Formula & Symmetry & Theory & Average volume per atom [Å^3/atom] & experimental value \\
\hline
InB3N4 & Pm & PBEsol & 8.6 & - \\
CdSnSi2O7 & C2 & PBEsol & 12.0 & - \\
rhombohedral PtCu & R-3m & LDA & 13.0 & - \\
tetragonal Ti2AuCu & P4mm & PET-OMAD-S (machine-learned potential) & 15.1 & - \\
Fe2P-type Pt2Ge & - & r2SCAN & 15.5 & - \\
rhombohedral CaHfO2F2 & R3m & SevenNet-l3i5 (machine-learned potential) & 12.5 & - \\
tetragonal Y2BiO2 & I4/mmm & r2SCAN & 20.2 & - \\
orthorhombic CuSn4 & Ccce & PBEsol & 23.3 & - \\
rhombohedral BiSbTe3 & R3m & PBE+D3(BJ) & 32.5 & - \\
orthorhombic In5AlP6 & Pmm2 & r2SCAN & 24.8 & - \\
monoclinic Sb2AsS2 & C2/m & PBEsol & 23.2 & volume 24.04 Å³/atom (diffraction) \\
tetragonal NbWO4 & I-4m2 & PET-OMAD-S (machine-learned potential) & 11.2 & - \\
orthorhombic Ga3AlAsP2Sb & Pmm2 & GFN1-xTB (tight binding) & 23.7 & - \\
monoclinic Sr2Hf2Pb2Bi & Cc & PBE & 30.8 & - \\
monoclinic HfZrN2 & P2/m & PBEsol & 11.6 & - \\
rhombohedral Cd5STe4 & R3m & PBE & 34.0 & - \\